{"formula": "ordered Hg0.5Zn0.5S0.5Se0.5", "sg": "#156", "xc": "PBE+D3(BJ)", "V/N [Å³ per atom]": 24.7}
{"formula": "ordered NbWS2.5Te0.5Se", "sg": "#6", "case": "+1.12% shear deformation between [010] and [100]", "xc": "PBE+D3(BJ)", "DOS within ~0.4 eV of E_F [states/eV per atom]": 0.340, "E(ε) − E(0) [meV atom⁻¹]": 0.515, "shearing stress [GPa]": 0.735}
{"formula": "S6Sn2Ti", "case": "2D form", "xc": "HSE", "ionization potential (IP) [eV]": 7.04}
{"formula": "Ba2Nb2O7", "sg": "Cmc21", "xc": "GGA-PBEsol", "D_calc [g/cc]": 5.949, "mean nearest-neighbour distance [Å]": 2.042, "unit-cell parameter a [Å]": 4.025, "unit cell dimension b [Å]": 27.06, "lattice parameter c [Å]": 5.868, "average first-shell bond length around the Ba site [Å]": 2.792}
{"formula": "BaO2", "sg": "#139", "case": "same cell size and shape as SrO2", "xc": "GGA-PBE", "remark": "doubtful", "second-order elastic constant C33 [GPa]": 198.7}
{"formula": "ordered In0.5Ga0.25Al0.25N", "sg": "#42", "xc": "GGA-PBE", "V/N [Å³ per atom]": 13.4}
{"formula": "α-GaO4P", "sg": "#152", "case": "+1.5% shear deformation between [1-100] and [0001]", "xc": "r2SCANh", "remark": "doubtful: the step to a band edge, which was taken from another method's bands, may not hold here", "theoretical E_gap [eV]": 6.04, "experimental value": "unstrained GaO4P (P3121): band gap = 7.1 eV"}
{"formula": "Bi2Cu3", "sg": "#164", "xc": "GGA-PBEsol", "theoretical E_gap [eV]": 0.00}